When Al_Cd in a sheet of CdI2 (cadmium iodide) (under +2.25% of biaxial strain in its plane, 14.3% Al) is calculated with PBEsol, the ionisation energy is 4.4 eV.
When the (11-20) surface of Ga5P2As3 (space group R3m) (6.0 Å film) is calculated with PBE, the ionisation energy is 5.2 eV.
We ran r²SCAN+SOC on an ultrathin sheet of BiTeI (space group P3m1, #156) (1 layer) (remark: doubtful) and found that its ionisation energy is 6.1 eV.
When β-HgS(110) surface (10.4 Å film) is calculated with r²SCAN, the ionisation energy is 5.7 eV. When HgS (phase not stated) is measured, the ionisation energy is 5.9 eV (photoelectric threshold).
We ran PBE on an ultrathin sheet of BiSb3SeSTe4 and found that its ionisation energy is 5.2 eV.
We ran r²SCAN on a sheet of BaFI and found that its ionisation energy is 7.2 eV.
When a sheet of LiBiCl4 (space group C2/m) (2 layers) is calculated with PBE+D3, the ionisation energy is 7.2 eV.
When a (10-10) thin film of K2RhF6 (potassium rhodium fluoride) (about 10 Å thick, with Cs for the outermost K) is calculated with r²SCAN, the ionisation energy is 4.8 eV.
We ran BLYP on PbCdSSe(11-20) surface (space group R3m, #160) (6.3 Å film) and found that its ionisation energy is 5.0 eV.
When the (11-20) surface of InGaSb2 (indium gallium antimonide) (space group P3m1, #156) (4.5 Å film) is calculated with r²SCAN+D4, the ionisation energy is 5.3 eV.
When GaAlAsSb(11-20) surface (space group R3m, #160) (12.6 Å film) is calculated with HSE06, the ionisation energy is 5.2 eV.
We ran PBEsol on a (100) thin film of MgF2 (magnesium fluoride) (about 9 Å thick) and found that its ionisation energy is 9.5 eV.
We ran r²SCAN on the (110) surface of LiH (lithium hydride) (space group Fm-3m, #225) (14.2 Å film) and found that its ionisation energy is 4.6 eV.
When the (11-20) surface of GaBNSb (space group R3m) (3.5 Å film) is calculated with LDA, the ionisation energy is 5.1 eV.
We ran LDA on a sheet of HfZrSe4 (space group P21/m) (1 layer) and found that its ionisation energy is 5.7 eV.
We ran PBE on the (010) surface of GeSiO4 (space group Cmmm) (6.1 Å film) and found that its ionisation energy is 8.1 eV.
We ran PBEsol+D3(BJ) on Nowotny–Juza LiCdAs(110) surface (6.7 Å film) and found that its ionisation energy is 4.4 eV.
We ran HSE06+D3(BJ)-ATM on Zn2SSe(11-20) surface (space group P3m1, #156) (4.0 Å film) and found that its ionisation energy is 6.7 eV.
We ran PBEsol on CsHClF(010) surface (space group Ima2, #46) (10.3 Å film) and found that its ionisation energy is 6.6 eV.
When the (110) surface of rutile SnO2 (space group P42/mnm) (13.5 Å film) is calculated with HSE06@PBE, the ionisation energy is 8.9 eV. Experimentally, SnO2 (P42/mnm) has an ionisation energy of 8.6 eV.
When A-type Y2O3(0001) surface (17.7 Å film) is calculated with HSE06@PBE, the ionisation energy is 7.5 eV.
We ran rev-vdW-DF2 on an ultrathin sheet of α-SnSe (space group Pnma, #62) (3 layers) and found that its ionisation energy is 4.5 eV. In experiments on SnSe (orthorhombic (GeS-type, Pnma)), the ionisation energy is 4.92 eV ((100) face, XPS secondary cut-off).
When an ultrathin sheet of GeI2 (space group R-3m, #166) (3 layers) is calculated with PBE0@PBE, the ionisation energy is 6.5 eV.
We ran PBE0@PBE on an ultrathin sheet of Hf2Se3S (space group Cm, #8) (3 layers) and found that its ionisation energy is 6.4 eV.